PBEsol run on AuRbS (Cmcm) finished: density = 5.944 g/cm³, mean distance to the closest neighbouring atom = 2.651 Å, unit cell dimension a = 6.574 Å, b = 8.135 Å, c = 6.572 Å, average Rb-site bond length (13 nearest neighbors) = 3.635 Å [experimental value: a = 6.639, b = 8.119, c = 6.596 Å (diffraction, on the paper's own axes)]